compound, space group, system, theory, remark, result, observed
PbSnCdSe3, I4mm, -, PET-OMAD-S (machine-learned potential), -, volume 25.8 Å³ per atom, -
GeS, -, "sheet, +2.4% biaxial strain in its plane", PBEsol, -, electron affinity 3.41 eV, -
BiInO2S, I4mm, -, LDA, -, density 8.052 g/cm³; mean distance to the nearest neighbour 2.359 Å; lattice constant a 3.696 Å; lattice constant c 11.71 Å; mean distance from the S site to its 21 nearest neighbours 3.404 Å, -
cubic perovskite SrNbO3, Pm-3m, -, revPBE, doubtful, density of states within about 0.2 eV of the Fermi level 0.235 states/eV per atom, -
Tb2GdNi9In6, P-62m, -, PBE+U, -, volume 17.6 Å³ per atom, -
ordered Sr0.5Ca0.5RuO3, I-42m, -1.6% biaxial strain in the (001) plane, r2SCAN, -, calculated band gap 0.00 eV, -
ordered Zr0.5Hf0.5O2, P-4m2, -, PW91, -, calculated smallest direct gap 4.387 eV, -
In3AlN4, Pm, +1.5% biaxial strain in the (001) plane, LAK, -, calculated band gap 1.01 eV, -
MgZn3GeO6, R3m, -, RPBE, -, calculated smallest direct gap 0.316 eV, -
Ta2W2Ge3Si5, Pm, +3.6% uniaxial strain along [001], LAK, -, calculated band gap 0.00 eV, -
YFe2B2, I4/mmm, -4.5% biaxial strain in the (100) plane, PBE, -, "density of states within about 0.2 eV of the Fermi level 0.739 states/eV per atom; spin polarisation near the Fermi level -40.20 %; largest spin moment on one atom 0.715 μB; energy relative to the unstrained cell 44.73 meV/atom; mean in-plane stress, positive in tension -13.38 GPa", -
ordered Ge0.25Si0.75, P3m1, +2% biaxial strain in the (10-10) plane, GFN1-xTB (tight binding), -, volume 23.2 Å³ per atom, -
ordered V5Sn1.5Si1.5, P-62m, -2.4% biaxial strain in the (10-10) plane, SCAN, -, calculated band gap 0.00 eV, -
TiTaSi2, Pmm2, -, r2SCAN, -, density of states within about 0.2 eV of the Fermi level 0.507 states/eV per atom, -
ordered SnS1.5Se0.5, P3m1, "+2% biaxial strain in the (0001) plane, other dimensions held", optB88-vdW, -, calculated smallest direct gap 0.817 eV, -
TiPt4Al, F-43m, -, r2SCAN, -, energy of formation -0.40 eV per atom, -
InGaNSb, R3m, -2.4% uniaxial strain along [0001], r2SCAN, doubtful, mean Fermi velocity 5.022 10⁵ m/s, -
ordered Hg0.125Mg0.875S0.75Se0.25, Cm, -, PBE, -, energy of formation -1.23 eV per atom, -
MgCoO2, R3m, -, LAK, not the ground state, largest spin moment on one atom 2.643 μB, -
columbite-type SnO2, -, -, HSEsol, -, calculated band gap 2.87 eV, "SnO2 (Pbcn): band gap = 3.74 eV (film, optical transmission)"
La2TaAsO8, Cm, "-3% biaxial strain in the (001) plane, other dimensions held", CHGNet 0.3.0 (machine-learned potential), -, "energy relative to the unstrained cell 21.41 meV/atom; mean in-plane stress, positive in tension -9.097 GPa", -
InGaAlAs3, P3m1, -1.5% biaxial strain in the (0001) plane, PBE, -, volume 25.0 Å³ per atom, -
ordered W0.75Mo0.25S0.5Se1.5, P3m1, -, LDA, -, mean electron mass 0.67 electron masses, -
SnSSe, -, sheet, LDA, doubtful, electron affinity 5.36 eV, -
Ni3P, Pm-3m, -, PBE, -, density of states within about 0.2 eV of the Fermi level 0.985 states/eV per atom; mean Fermi velocity 2.229 10⁵ m/s, -
ordered Cd0.125Zn0.875S0.75Te0.25, P3m1, +0.5% biaxial strain in the (11-20) plane, PBEsol, -, volume 22.1 Å³ per atom, -
Ir3Pt, Pm-3m, on the lattice of Ni3Pt, MACE-MPA-0 (machine-learned potential), -, longitudinal speed of sound in a polycrystal 7.323 km/s; transverse speed of sound in a polycrystal 3.799 km/s; elastic Debye temperature 549.7 K, -
TaMnRuAl, F-43m, -, LDA, -, lattice constant a 5.988 Å; density 11.26 g/cm³; mean distance to the nearest neighbour 2.593 Å; shortest distance from Mn to its first shell of neighbours 2.593 Å; longest distance from Mn to its first shell of neighbours 2.593 Å, -
ordered Si0.5Ge0.5, Imm2, +1% biaxial strain in the (001) plane, SCAN, -, calculated smallest direct gap 0.327 eV, -
ordered SrZr0.5Ti0.5O3, P4/mmm, -, PBEsol, -, energy of formation -3.27 eV per atom, -
Mg2ZnO3, P-3m1, +0.8% uniaxial strain along [0001], r2SCAN, -, "hole mass (harmonic mean over directions) 1.105 m_e; energy relative to the unstrained cell 0.587 meV/atom; uniaxial stress, positive in tension 2.516 GPa", -
ZnPb2O3, -, "sheet, on the lattice of ZnSn2O3", LDA, -, ionization potential 4.14 eV, -